Simulation summary

BaLuNi₂O₅ (P4/mmm)
functional: PBE+U
largest spin moment on one atom: 1.610 μB

AgCrS2 (R3m), -2% biaxial strain in the (0001) plane
functional: GGA-PBEsol
largest spin moment on one atom: 2.559 μB
energy relative to the unstrained cell: 5.488 meV/atom
mean in-plane stress, positive in tension: -2.571 GPa
experiment: unstrained AgCrS2 (R3m): ordered moment = 2.66 μB (for Cr, 1.5 K, neutron powder diffraction)

TiCl₃ (titanium trichloride), nanosheet
functional: GGA-PBEsol
largest spin moment on one atom: 0.820 μB

Rb₂TlCr₃F₁₂ (R-3m)
functional: PBE+U
largest spin moment on one atom: 2.900 μB

α′-NaV₂O₅, at 6 GPa
functional: GGA-PBEsol
largest spin moment on one atom: 0.074 μB

PbFe₂SnO₆ (R3), -0.8% uniaxial strain along [0001]
functional: GGA-PBEsol
largest spin moment on one atom: 3.670 μB
energy relative to the unstrained cell: 0.409 meV/atom
uniaxial stress, positive in tension: -1.153 GPa

CoZnO2 (P3m1), P3m1 order with 33% unlike pairs
functional: GGA-PBE
largest spin moment on one atom: 2.451 μB

MnCr₂S₄ (manganese thiochromite) (C2/m)
functional: GGA-PBEsol
largest spin moment on one atom: 3.576 μB
experiment: MnCr2S4 (Fd-3m): ordered moment = 4.7 μB (powder, for Mn, 4.2 K, neutron diffraction)

Ti₃Ru₂Al₃ (Pmm2), +1.6% uniaxial strain along [100]
functional: GGA-PBEsol
remark: doubtful: the run may have ended in a false, metastable or unconverged electronic or spin state
largest spin moment on one atom: 0.039 μB

PdNiAg₂ (Pmmm), spins alternating (100) planes
functional: GGA-PBEsol
largest spin moment on one atom: 0.000 μB

inverse Heusler Mn₂CoAl, +2.4% biaxial strain in the (001) plane, other dimensions held
functional: GGA-PBEsol
remark: doubtful
largest spin moment on one atom: 2.604 μB
energy relative to the unstrained cell: 15.32 meV/atom
mean in-plane stress, positive in tension: 8.670 GPa

GdRh₂As₂ (P4/nmm)
functional: PBE+U
largest spin moment on one atom: 6.910 μB

CrCl₃ (chromium(III) chloride), nanosheet, on the lattice of CrBr3
functional: LDA
largest spin moment on one atom: 3.129 μB

MnBi2Se4 (R-3m)
functional: LDA
largest spin moment on one atom: 4.251 μB
experiment: MnBi2Se4 (C2/m): ordered moment = 3.45 μB (single crystal, for Mn, 4.2 K, single-crystal neutron diffraction)

CrGaS2I2 (Pmm2)
functional: LDA
largest spin moment on one atom: 2.653 μB

Sn₃ReS₈ (P-6m2), on the lattice of Mo3ReS8
functional: LDA
remark: doubtful
largest spin moment on one atom: 0.000 μB

Tl₆VO₅ (I4mm)
functional: r²SCAN
largest spin moment on one atom: 0.840 μB

MnS (manganese sulfide) (I-4m2), -2% biaxial strain in the (001) plane
functional: r2SCAN+rVV10
largest spin moment on one atom: 4.226 μB
experiment: unstrained MnS (α, Fm-3m): ordered moment = 5 μB (for Mn, 4.2 K)

EuPd₂As₂ (P4/mmm)
functional: GGA-PBE
largest spin moment on one atom: 6.743 μB

CdMnO₂ (R-3m), +1.5% biaxial strain in the (0001) plane
functional: GGA-PBE
remark: not the ground state
largest spin moment on one atom: 4.413 μB
energy relative to the unstrained cell: 3.283 meV/atom
mean in-plane stress, positive in tension: 3.017 GPa
mean Fermi velocity: 2.402 10⁵ m/s

ScSbNi₂O₆ (R3)
functional: r²SCAN
largest spin moment on one atom: 1.650 μB
experiment: ordered moment = 1.72 μB (for Ni, 4 K, neutron powder diffraction)

BiMnO₃ (bismuth manganite) (R3)
functional: r²SCAN
remark: not the ground state; doubtful: the cells may differ in a second way, such as a distortion that only some of them made, so their differences needn't come from the stated change
largest spin moment on one atom: 3.960 μB
experiment: BiMnO3 (monoclinic perovskite, C2): ordered moment = 3.2 μB (for Mn, 20 K, neutron powder diffraction)

Mo4GaSe8 (F-43m), +1.2% biaxial strain in the (110) plane
functional: GGA-PBEsol
largest spin moment on one atom: 0.154 μB
energy relative to the unstrained cell: 0.034 meV/atom
mean in-plane stress, positive in tension: 1.320 GPa

TiVO₄ (P2₁/c)
functional: r²SCAN
largest spin moment on one atom: 0.985 μB

Sb₂RuFeO₆ (C2/m), at 5 GPa
functional: GGA-PBE
remark: doubtful
largest spin moment on one atom: 3.151 μB

KEuPd₅Zn₅ (Cmm2), on the lattice of KEuPd5Cu5
functional: GGA-PBEsol
largest spin moment on one atom: 6.491 μB

CoNiTi2O6 (R3), +1% uniaxial strain along [0001]
functional: GGA-PBEsol
largest spin moment on one atom: 2.501 μB
energy relative to the unstrained cell: 0.518 meV/atom
uniaxial stress, positive in tension: 1.976 GPa
density of states within about 0.2 eV of the Fermi level: 0.697 states/eV per atom
spin polarisation near the Fermi level: -100 %

La4PdCoO8 (C2/m)
functional: HSE
largest spin moment on one atom: 2.522 μB

VCr2AlO6 (R3)
functional: r²SCAN
remark: not the ground state
largest spin moment on one atom: 2.475 μB

H₄NiO₂BrCl (Cm)
functional: GGA-PBE
largest spin moment on one atom: 1.500 μB

Zr₂FeSe₂S₂ (Cm)
functional: GGA-PBEsol
largest spin moment on one atom: 2.154 μB

Rb₄NiBi₂ (C222₁)
functional: GGA-PBE
largest spin moment on one atom: 0.860 μB